Computed values

[r2SCAN] As4Cd3P4Zn [P1, #1]: hole mass (harmonic mean over directions) = 0.230 m_e, highest zone-centre vibration of the computed cell = 372.3 cm⁻¹, energy of mixing from CdAsP and ZnAsP in the I212121 structure = 5.193 meV/atom
[LDA] GeHgS [P3m1, #156], +2.4% biaxial strain in the (0001) plane (remark: doubtful: it relaxed to a cell whose proportions differ from the given one's by over 8%): density of states within about 0.2 eV of the Fermi level = 0.188 states/eV per atom, mean Fermi velocity = 7.307 10⁵ m/s, energy relative to the unstrained cell = 1.996 meV/atom, mean in-plane stress, positive in tension = 0.095 GPa
[PET-OMat-S+D3(BJ) (machine-learned potential)] Al2AsIn2P3 [Pmm2, #25]: energy of formation = -0.34 eV/atom
[optB86b-vdW] Ni2Si2Zr [I4/mmm, #139], -2.25% biaxial strain in the (110) plane: volume = 13.3 Å³/atom; vs lab value: unstrained Ni2Si2Zr (I4/mmm): volume = 13.61 Å³/atom (diffraction)